Calculated properties

WMo4Si3 in I4/mcm, +0.75% shear strain between [100] and [001] by r²SCAN → computed band gap 0.0 eV
HfTi2O6 in C2/m by MS2 → computed band gap 3.4 eV
CdSnO3 in Pnma by HSE → computed band gap 2.5 eV [expt.: band gap = 3.0 eV (powder)]
Co1 Ga8 La2 in P4/mmm, uniaxial strain ε = -1% along [100] by GGA-PBEsol → computed band gap 0.0 eV
Cd1 In2 O6 Si1 in R3, R3 ordering, 62% unlike pairs by DD-r²SCANH → computed band gap 3.8 eV
Na2SiSe3 in Cmc21 by HSE → computed band gap 3.2 eV
ZrTi2N3 in I4/mmm, -1.5% uniaxial strain along [110] by HSE → computed band gap 0.0 eV
CdZn2O3 in P3m1, +1.5% biaxial strain in the (10-10) plane by BEEF-vdW → computed band gap 0.0 eV
HfCl4 (hafnium tetrachloride) in P2/c, -2% (001) biaxial strain by rev-vdW-DF2 → computed band gap 3.8 eV
Ge1 Ir2 P1 Y1 in I4mm by HISS → computed band gap 0.0 eV
Bi6 S2 Se4 Te3 in C2/m by DFT-LDA → computed band gap 0.9 eV
In2 Ir1 in Fddd, -1.5% (001) biaxial strain by HSE → computed band gap 0.0 eV
H8 Sn1 Sr2 in C2/m, +1% (001) biaxial strain by DD-r²SCANH → computed band gap 4.0 eV
Bi3 Sb1 Si2 Zn2 in C2 by mTASK (remark: doubtful: so small a gap may close between the k-points) → computed band gap 0.1 eV
Zn2SiO4-V in Imma, -3.6% biaxial strain in the (100) plane by vdW-DF3-opt2 → computed band gap 2.6 eV [expt.: unstrained Zn2SiO4 (willemite, R-3): band gap = 5.4 eV]
B19 WIr in Pmma, uniaxial strain ε = +1.2% along [001] by r²SCAN → computed band gap 0.0 eV
Ge2 Ir1 Ni2 W1 in P4mm by HISS → computed band gap 0.0 eV
Ca4 O5 S3 Sn2 in Pm, under biaxial strain of +1% in the (001) plane, other dimensions fixed by PBE0-1/3 → computed band gap 3.1 eV
Mg1 O4 Sn3 in I4mm by r²SCAN+rVV10 → computed band gap 1.1 eV
CO2 in Pbcn, -0.75% biaxial strain in the (100) plane by HSE06+D3 → computed band gap 8.4 eV
Sr4As2ClBr in P-1 by HSEsol → computed band gap 1.2 eV
cyclododecasulfur (sulphur) by optB88-vdW → computed band gap 2.1 eV [expt.: S (native sulfur, Fddd): band gap = 2.6 eV (approximate)]
Cr2 Nb6 Sn1 in Imm2, -3% (001) biaxial strain by r²SCAN → computed band gap 0.0 eV
Hf2 O8 Ti1 Zr1 in C2/m by HSE → computed band gap 4.1 eV
27R-SiC in R3m by HSE → computed band gap 3.0 eV [expt.: SiC (α (hexagonal), P63mc): band gap = 3.0 eV]
Ag2 Cd1 O4 Pb1 in P2/m, fixed Na2CdPbO4 cell by r²SCAN → computed band gap 0.0 eV
Pt5 Sb1 Sn1 in P4/mmm, at a pressure of 3 GPa by HSE → computed band gap 0.0 eV
InGaTeS in Pm, Pm order with 100% unlike pairs by M06-2X → computed band gap 3.5 eV
UAl2 (uranium dialuminide) in Fd-3m, uniaxial strain ε = +2.4% along [001] by HSE → computed band gap 0.0 eV [expt.: unstrained UAl2 (Fd-3m): band gap = 0 eV (a metal, no gap)]
La2Sn2O7 in Fd-3m, +3% uniaxial strain along [110], other dimensions held by GGA-PBEsol → computed band gap 2.5 eV [expt.: unstrained La2Sn2O7 (cubic, Fd-3m): optical gap = 3.93 eV (hydrothermal powder, 13 nm crystallites, from absorption edge, UV-vis diffuse reflectance)]
Ag2 Ca2 Mn1 Ni7 in Pm by HSE → computed band gap 0.0 eV
C22H12S2 in P2_1, +4.5% shear, axes [010] and [100] by r²SCAN+D3(BJ) (remark: doubtful: this method may have relaxed the cell to another structure than the given one) → computed band gap 1.6 eV